* D022 NbAl3 [I4/mmm]: r2SCANh atomic volume 16 A^3/atom
* monoclinic potassium lutetium double tungstate: PBE0 highest zone-center phonon frequency with LO-TO splitting 968 1/cm
* rutile manganous fluoride [P4_2/mnm]: r2SCAN+D4 compression modulus 99 GPa; vs observed: bulk modulus 88.3 GPa (single crystal, Voigt-Reuss-Hill average of measured single-crystal constants)
* SrSeO4 [P21/c], on the r2SCAN structure: DFT-HSE06 calculated E_g 6.0 eV
* AuLaSb2 [P4/nmm]: DFT (LDA) unit-cell edge length a 4.395 angstrom, c-axis length 10.234 angstrom; vs observed: a = 4.436, c = 10.432 Å (diffraction)
* Mn2BaP2 [I4/mmm]: DFT-PBEsol elastic stiffness constant C33 122 GPa, elastic stiffness constant C44 57.5 GPa, elastic stiffness constant C66 86.3 GPa
* InF3 (indium trifluoride) [R-3c]: PET-OMat (a learned potential that was trained on PBE), at its own relaxed structure and not DFT's enthalpy of formation -2.5 eV per atom; vs observed: formation enthalpy -1189 kJ/mol, or -3.081 eV/atom
* PbHfO3 (lead hafnium oxide) [Pbam]: DFT-PBEsol unit-cell edge length a 5.840 angstrom, cell length b 11.696 angstrom, c-axis length 8.153 angstrom; vs observed: a = 5.84, b = 11.7, c = 8.19 Å (single crystal, 295 K, single-crystal X-ray diffraction, on the paper's own axes)
* matlockite-type lead bromide fluoride: revTPSS elastic stiffness constant C33 42.5 GPa, elastic stiffness constant C44 21.7 GPa, elastic stiffness constant C66 30.8 GPa
* KAg2SbS4 [I-42m], on the r2SCAN+rVV10 structure: r2SCAN0 calculated E_g 2.2 eV
* rhombohedral elemental antimony: vdW-DF3-opt2 elastic stiffness constant C33 44.3 GPa, elastic stiffness constant C44 35.3 GPa, elastic stiffness constant C66 36.4 GPa; vs observed: C33 42.7 GPa (trigonal, single crystal, 298 K, adiabatic), C44 39.3 GPa (single crystal, 295 K), C66 34.2 GPa (single crystal, 298 K)
* defect chalcopyrite mercury indium selenide: DFT-PBEsol enthalpy of formation -0.4 eV per atom
* gamma-copper monoiodide [F-43m]: PET-OMATPES (a learned potential that was trained on r2SCAN), at its own relaxed structure and not DFT's enthalpy of formation -0.2 eV per atom; vs observed: formation enthalpy -68.2 kJ/mol (298 K)
* Bi2Mg2Ca [P-3m1]: r2SCAN-L unit-cell edge length a 4.743 angstrom, c-axis length 7.676 angstrom; vs observed: a = 4.733, c = 7.678 Å (CaAl2Si2 type, trigonal, 300 K, neutron powder diffraction)
* L12 Rh3Ti: PBE+D3 unit-cell edge length a 3.807 angstrom; vs observed: a = 3.845 Å (AuCu3 type)
* γ-disilver tungstate [Fd-3m]: AM05 atomic volume 14 A^3/atom